Calculations on the point defect Ni_Fe in CoFe2O4 in Fd-3m (12.5% Ni) with DFT-PBE (remark: doubtful) yield a unit cell dimension a of 8.152 Å, an average distance from the impurity site to the 6 nearest atoms of 2.010 Å and a ΔV_atom/V_atom of 0.551 %.
Calculations on a thin (001)-oriented layer of NiSi (about 11 Å thick, with Co for the outermost Ni) with DFT-PBE yield an E_vac − EF of 4.5 eV.
Calculations on TiSiO4 (100) in Pmn2_1 (8.5 Å film) with DFT-PBEsol yield a calculated smallest direct gap of 2.145 eV.
Calculations on the point defect B_C in Hf5C2N3 in C2/m (1 in 6) with DFT-PBEsol yield a substitutional energy of 1.1 eV.
Calculations on GePbCSn in R3m with DFT-PBEsol yield an E_f of 0.8 eV atom⁻¹.
Calculations on the (100) surface of TaW in Cmmm (11.2 Å film) with DFT-PBEsol yield an E_vac − EF of 4.1 eV.
With DFT-PBE, we obtain for Nb2AsP (010) in Imm2 (5.1 Å film) an average DOS within approximately ±0.2 eV of the Fermi level of 0.942 states/eV per atom.
With DFT-PBEsol, we obtain for Zr4AuP in P4/mcc a frequency of the lowest Γ-point optical mode (negative values denote imaginary frequencies) of 85.30 cm-1.
Calculations on the point defect C_P in Ga2Al2PAs3 in P-4m2 (1 in 4) with DFT-r2SCAN yield a calculated largest energy gap near the Fermi level of 1.381 eV and a calculated gap between the highest occupied and lowest unoccupied levels of 0.000 eV.
Calculations on the point defect V_Te^{0} (next to 1 Cd and 3 Hg) in CdHgTe2 in P3m1 (36-atom cell) with DFT-PBEsol yield an average outward breathing displacement of the defect's nearest neighbours of -0.396 Å and a maximum change in position of a host atom of 0.850 Å.
Calculations on the (10-10) surface of Re3Co in P63/mmc (4.6 Å film) with PET-OMat-S (machine-learned potential) yield a surface energy γ of 3.2 J/m2.
With DFT-PBEsol, we obtain for Sn3GeS6Se2 in P1 (remark: doubtful) a hole eff. mass (directional harmonic avg.) of 0.618 mₑ.
Calculations on MnTiSb2 in P-3m1 with MACE-MPA-0 (machine-learned potential) yield a c44 of 74.03 GPa, a polycrystalline Poisson's ratio ν (Hill average) of 0.246, a vL (polycrystal) of 3.965 km s⁻¹, a polycrystalline transverse sound velocity of 2.301 km s⁻¹ and a θD^el of 275.2 K.
Calculations on the point defect Bi_Nb in NbS2 in P6_3/mmc (1 in 8) with GFN1-xTB (tight binding) (remark: doubtful: it relaxed to a cell whose proportions differ from the given one's by over 8%) yield an average DOS within approximately ±0.4 eV of the Fermi level of 0.906 states/eV per atom.
With DFT-HSE06, we obtain for the point defect Zn_Al in YInScAlO6 in R3 (1 in 4) a calculated largest energy gap near the Fermi level of 4.310 eV, a calculated gap between the highest occupied and lowest unoccupied levels of 0.000 eV, a total magnetic moment per cell of 1 Bohr magnetons and a largest on-site spin moment of 0.128 Bohr magnetons.
With HSE06@PBE, we obtain for the (001) surface of α-PbO2-type SnO2 in Pbcn (10.5 Å film) a calculated bandgap energy of 2.1 eV. In experiments on SnO2 (Pbcn), the band gap is 3.74 eV (film, optical transmission).